Computed values

trigonal SnCdS2 (P-3m1) by r2SCAN => me* 0.28 m0
hexagonal FeSn8 (P-62m) by AM05 => DOS within ~0.2 eV of EF 0.640 states/eV per atom
Bi3Sb2Se (Immm) by optB88-vdW => volume 32.7 A^3/atom
hexagonal Ca3Ta2O3Te4 (P63) by PBEsol => ρ 6.433 g/cm³, ⟨dNN⟩ 2.367 Å, unit cell dimension a 10.16 Å, lattice constant c 6.013 Å, avg. 1NN shell distance (Te site) 2.819 Å
trigonal ordered Hg0.375Zn0.625S0.875Se0.125 (P3m1) by PET-MAD-S 1.6 (machine-learned potential) => volume 22.3 A^3/atom
rhombohedral Zr2RhCo (R-3m) by r2SCAN => ρ 8.314 g/cm³, ⟨dNN⟩ 2.814 Å, unit cell dimension a 4.597 Å, lattice constant c 11.27 Å, ⟨d⟩ from the Rh site to its 8 NNs 2.816 Å
tetragonal SnO (I4/m) by rev-vdW-DF2 => me* 0.67 m0
rhombohedral Tl3AsS3 (R3m), +1.6% biaxial strain in the (0001) plane by PBEsol => unit cell dimension a 9.598 Å, lattice constant c 6.848 Å, ρ 7.152 g/cm³, ⟨dNN⟩ 2.587 Å, distance from arsenic to the closest atom in its first coordination shell 2.270 Å, longest As bond length in the first coordination shell 2.270 Å; vs measured: unstrained Tl3AsS3 (R3m): a = 9.571, c = 6.989 Å (single crystal, single-crystal diffraction); unstrained Tl3AsS3 (ellisite, R3m): density 7.18 g/cm³ (calculated from X-ray cell)